Task: estimate the revPBE+D3 result for YVO4 in I41/amd.
Answer: enthalpy of formation -2.94 eV per atom

Task: estimate the RPBE result for PbCuAsS3 in Pmn21.
Answer: enthalpy of formation -0.28 eV per atom

Q: What does PBE give for Pd2HfGa in Fm-3m?
A: The enthalpy of formation is -0.72 eV per atom.

Task: estimate the revTPSS result for Ba3InS4Cl in I4/mcm.
Answer: enthalpy of formation -1.90 eV per atom

Experiment gives Pd2Si (P-62m) a formation enthalpy of -240 kJ/mol (298 K).
Q: What does vdW-DF3-opt2 give for Fe2P-type Pd2Si?
A: The enthalpy of formation is -0.69 eV per atom.

Q: What does revPBE+D3 give for BaV6O11 in P6_3/mmc?
A: The enthalpy of formation is -2.31 eV per atom.

Task: estimate the r2SCAN0 result for MnGeAs2 in I-42d.
Answer: enthalpy of formation -0.29 eV per atom

In experiments on CoBr2 (P-3m1), the formation enthalpy is -52.8 kcal/mol (298 K).
Task: estimate the r2SCAN0 result for CdI2-type CoBr2.
Answer: enthalpy of formation -1.19 eV per atom

Measurements on ScCl3 (R-3) find a formation enthalpy of -925.1 kJ/mol (298 K).
Q: What does LDA give for ScCl3 in R-3?
A: The enthalpy of formation is -2.36 eV per atom.

In experiments on CdSnP2 (I-42d), the formation enthalpy is -0.233 eV/atom.
Task: estimate the AM05 result for chalcopyrite CdSnP2 in I-42d.
Answer: enthalpy of formation -0.10 eV per atom

Task: estimate the HSEsol result for K3Cu3Th2S7 in Cmcm.
Answer: enthalpy of formation -1.51 eV per atom

When CrH (P63/mmc) is measured, the formation enthalpy is -6 kJ/mol, or -0.031 eV/atom (298 to 423 K).
Q: What does vdW-DF3-opt2 give for hcp CrH?
A: The enthalpy of formation is -0.03 eV per atom.

Q: What does r2SCAN+rVV10 give for BaIrO3 in Pm-3m?
A: The enthalpy of formation is -1.78 eV per atom.

In the lab, PbSiO3 (P2/c) shows a formation enthalpy of -273.83 kcal/mol (alamosite).
Task: estimate the MACE-MPA-0 (a learned potential that was trained on PBE), at its own relaxed structure and not DFT's result for PbSiO3 in P2/c.
Answer: enthalpy of formation -2.13 eV per atom

In the lab, PtSi (Pnma) shows a formation enthalpy of -120 kJ/mol (298.15 K).
Task: estimate the r2SCAN, corrected for spin-orbit coupling result for MnP-type PtSi.
Answer: enthalpy of formation -0.67 eV per atom

As measured, V5Ge3 (I4/mcm) has a formation enthalpy of -331.8 kJ/mol, or -0.4299 eV/atom (tetragonal, 298 K).
Q: What does HSE06+D3 give for V5Ge3 in I4/mcm?
A: The enthalpy of formation is -0.60 eV per atom.

As measured, CoTiO3 (R-3) has a formation enthalpy of -1207.5 kJ/mol (trigonal, 298 K).
Q: What does revPBE give for CoTiO3 in R-3?
A: The enthalpy of formation is -1.95 eV per atom.

In the lab, Cu2NiSn (alloy, Fm-3m) shows a formation enthalpy of -56.39 kJ/mol (298 K, tin solution drop calorimetry).
Task: estimate the r²SCAN result for Cu2NiSn in Fm-3m.
Answer: enthalpy of formation 0.07 eV per atom

Q: What does vdW-DF-cx give for LiGdF4 in I4_1/a?
A: The enthalpy of formation is -3.78 eV per atom.

Q: What does vdW-DF2 give for SmScO3 in Pnma?
A: The enthalpy of formation is -3.86 eV per atom.

Task: estimate the r2SCAN0 result for Ba2GaSe4 in P2_1/c.
Answer: enthalpy of formation -1.80 eV per atom

In experiments on PdIn (Pm-3m), the formation enthalpy is -122.8 kJ/mol (powder, 320 K, liquid-tin solution calorimetry).
Task: estimate the r2SCAN+rVV10 result for CsCl-type PdIn.
Answer: enthalpy of formation -0.58 eV per atom

As measured, AlP (F-43m) has a formation enthalpy of -166.5 kJ/mol, or -0.8628 eV/atom (single crystal, 298 K).
Q: What does r2SCAN+rVV10 give for zinc-blende AlP?
A: The enthalpy of formation is -0.73 eV per atom.

In experiments on SnS2 (P-3m1), the formation enthalpy is -153.55 kJ/mol (298 K).
Q: What does BEEF-vdW give for 2H-SnS2 in P-3m1?
A: The enthalpy of formation is -0.39 eV per atom.

Experiment gives SrO2 (I4/mmm) a formation enthalpy of -631.4 kJ/mol, or -2.181 eV/atom (298 K).
Task: estimate the r²SCAN result for SrO2 in I4/mmm.
Answer: enthalpy of formation -2.09 eV per atom

Task: estimate the HSE06, corrected for spin-orbit coupling result for HfAu3 in Pmmn.
Answer: enthalpy of formation -0.52 eV per atom

Q: What does HSE06 give for AgVO2(IO3)2 in Pccn?
A: The enthalpy of formation is -0.79 eV per atom.

Q: What does rVV10 give for pyrochlore Sn2Ta2O7?
A: The enthalpy of formation is -2.44 eV per atom.

Task: estimate the r2SCAN0 result for beryllonite (NaBePO4).
Answer: enthalpy of formation -2.73 eV per atom

When CaF2 (Fm-3m) is measured, the formation enthalpy is -4.198 eV/atom (298.15 K).
Task: estimate the PBEsol result for CaF2 in Fm-3m.
Answer: enthalpy of formation -3.95 eV per atom

In the lab, Ni2P (P-62m) shows a formation enthalpy of -0.636 eV/atom (298 K).
Task: estimate the PBE0 result for Ni2P in P-62m.
Answer: enthalpy of formation -0.55 eV per atom

As measured, KVO3 (Pbcm) has a formation enthalpy of -1170 kJ/mol (orthorhombic).
Q: What does r2SCAN+D3 give for KVO3 in Pbcm?
A: The enthalpy of formation is -2.55 eV per atom.